DFT results

formula & space group & case & theory & result & experiment \\
\hline
MgCu2-type Fe$_{2}$Zr & - & element: Fe, temperature: 1200, vacancies: 2 & PET-OMat, by classical dynamics & activation energy of iron self-diffusion with 2% vacancies on the iron sublattice from molecular dynamics with a universal machine-learning interatomic potential 0.94 eV & - \\
L12 AuCu$_{3}$ & Pm$\bar{3}$m, cubic & - & DFT (r2SCAN) & ΔE$_{f}$ -0.04 eV atom⁻¹ & formation enthalpy -26.8 kJ/mol (L12) \\
Na & P4$_{2}$/mnm, tetragonal & - & DFT (r2SCAN) & incompressibility 7 GPa & Na (Im-3m): bulk modulus 6.8 GPa (isothermal) \\
Ni$_{8}$GeSi$_{7}$(20$\bar{1}$) surface & P$\bar{1}$, triclinic & non-spin-polarized & DFT (r2SCAN) & surface formation energy 1.90 J/m2 & - \\
actinium aluminum nitride (AcAlN$_{2}$) & P2$_{1}$/c, monoclinic & - & DFT (r2SCAN) & net magnetization 0.00 μ_B/atom & - \\
Na$_{2}$Si$_{2}$O$_{5}$ & I4/m, tetragonal & - & hybrid DFT (HSE06) & calculated minimum direct band gap 5.94 eV & - \\
aluminum uranium tungsten oxide (Al$_{8}$UW$_{11}$O$_{48}$) & P2, monoclinic & - & DFT (r2SCAN) & ΔE$_{f}$ -2.62 eV atom⁻¹ & - \\
lithium magnesium hafnium nitride (Li$_{2}$Mg$_{2}$Hf$_{3}$N$_{6}$) & R$\bar{3}$m, rhombohedral & V$_{N}$[0] center, under nitrogen-rich conditions & DFT (r2SCAN) & formation energy 4.29 eV & - \\
nickel germanide (Ni$_{2}$Ge) & P6$_{3}$/mmc, hexagonal & (11$\bar{2}$4) surface, non-spin-polarized & DFT (r2SCAN) & work function φ 4.80 eV & - \\
iron telluride (Fe$_{3}$Te$_{4}$) & Fd$\bar{3}$m, cubic & - & DFT (r2SCAN) & crystallographic density D$_{x}$ 6.39 g/cc; formation energy with respect to competing phases 91 meV per atom; cohesive energy per atom 3.32 eV atom⁻¹; DOS at the Fermi level 0.84 per eV per atom & - \\
manganese scandium chromium oxide (MnScCrO$_{8}$) & Pmmn, orthorhombic & - & r2SCAN+rVV10 & crystallographic density D$_{x}$ 2.50 g/cc; cohesive energy per atom 5.09 eV atom⁻¹ & - \\
potassium titanium oxide (K$_{2}$TiO$_{3}$) & Cmcm, orthorhombic & - & DFT (r2SCAN) & crystallographic density D$_{x}$ 3.04 g/cc; cohesive energy per atom 5.14 eV atom⁻¹ & density 3.1 g/cm³ (orthorhombic, 298 K) \\
Sc$_{3}$Ge$_{6}$SbTe$_{12}$ & P$\bar{1}$, triclinic & - & r2SCAN+rVV10 & net magnetization 0.00 μ_B/atom & - \\
intermetallic NiCd$_{2}$ & Fd$\bar{3}$m, cubic & - & DFT (r2SCAN) & crystallographic density D$_{x}$ 9.27 g/cc; cohesive energy per atom 2.23 eV atom⁻¹; DOS at the Fermi level 0.616 per eV per atom & - \\
scandium silver silicide (ScAgSi) & F$\bar{4}$3m, cubic & - & r2SCAN+rVV10 & incompressibility 88 GPa & - \\
barium calcium telluride (BaCa$_{4}$Te$_{5}$) & C2/m, monoclinic & (101) surface & r2SCAN+rVV10 & surface formation energy 0.42 J/m2 & - \\
Ti$_{4}$Rb$_{5}$O$_{6}$F$_{9}$ & Cm, monoclinic & start: r²SCAN & GW (G0W0 from r2SCAN) & calculated bandgap 4.80 eV & - \\
Si39P2Se40S39 & P1 & - & vdW-DF3-opt2 & calculated bandgap 1.69 eV & - \\
HgSi6O12 & Cmc21 & - & DFT (r2SCAN) & crystallographic density D$_{x}$ 3.05 g/cc; formation energy with respect to competing phases 23 meV per atom; cohesive energy per atom 6.13 eV atom⁻¹ & - \\
manganese titanium oxide (Mn$_{2}$TiO$_{5}$) & Cmc2$_{1}$, orthorhombic & - & hybrid DFT (HSE06) & ΔE$_{f}$ -2.34 eV atom⁻¹ & - \\
monoclinic Ga$_{2}$Se$_{3}$ & - & - & r2SCAN+rVV10 & average volume per atom 24.6 Å^3/atom & volume 24.56 Å³/atom (diffraction) \\
AlCsSb$_{4}$Si$_{2}$Se$_{12}$ & P$\bar{4}$2c, tetragonal & - & derived from HSE06, and from the study of doping limits (r2SCAN+rVV10, against HSE06's band edges) & width of the Fermi-level window between the doping limits 1.04 eV & - \\
iridium indium nitride (Ir$_{3}$InN) & Pm$\bar{3}$m, cubic & - & DFT (r2SCAN) & average volume per atom 14.1 Å^3/atom & - \\
intermetallic Ba$_{2}$Pt$_{3}$Ag$_{6}$Cd$_{8}$(12$\bar{3}$2) surface & R$\bar{3}$m, rhombohedral & - & DFT (r2SCAN) & surface formation energy 0.80 J/m2 & - \\
platinum zinc gallium silicide (Pt$_{4}$ZnGa$_{4}$Si$_{3}$) & R3m, rhombohedral & (0001) surface, slab: large & DFT (r2SCAN) & DFT-r2SCAN adsorption energy of atomic hydrogen -0.06 eV; ΔE$_{ads}$(CO) at the r²SCAN level -0.57 eV; E$_{ads}$(H) − E$_{ads}$(CO) (r²SCAN) 0.51 eV & - \\
rhodium zinc telluride (Rh$_{2}$ZnTe) & I4/mmm, tetragonal & (114) surface & DFT (r2SCAN) & surface formation energy 0.41 J/m2 & - \\
platinum gallium silicide (Pt$_{3}$Ga$_{2}$Si$_{4}$) & P$\bar{3}$m1, trigonal & - & DFT (r2SCAN) & crystallographic density D$_{x}$ 9.45 g/cc; formation energy with respect to competing phases 7 meV per atom; cohesive energy per atom 5.13 eV atom⁻¹; DOS at the Fermi level 0.21 per eV per atom & - \\
intermetallic TiTaAl$_{2}$ & I4/mmm, tetragonal & - & DFT (r2SCAN) & root-mean-square band velocity at E$_{F}$ 5.39 10⁵ m/s; intraband plasma frequency for a-axis polarisation 5.03 eV; plasma energy along the b direction 5.03 eV; ω$_{p}$,c 5.05 eV & - \\
CoAl3 & Pnma & - & DFT (r2SCAN) & average volume per atom 14.0 Å^3/atom & - \\
intermetallic Rh$_{2}$PtIn$_{3}$ & Immm, orthorhombic & - & DFT (r2SCAN) & shear modulus μ 61 GPa; elastic modulus 164 GPa & - \\
CdAs$_{2}$O$_{6}$ & P$\bar{3}$1m, trigonal & - & hybrid DFT (HSE06) & calculated minimum direct band gap 4.72 eV; calculated fundamental gap including spin–orbit effects 4.24 eV & - \\
Y$_{7}$CaSi$_{8}$Te$_{24}$ & R3, rhombohedral & - & DFT (r2SCAN) & shear modulus μ 8 GPa; elastic modulus 20 GPa & - \\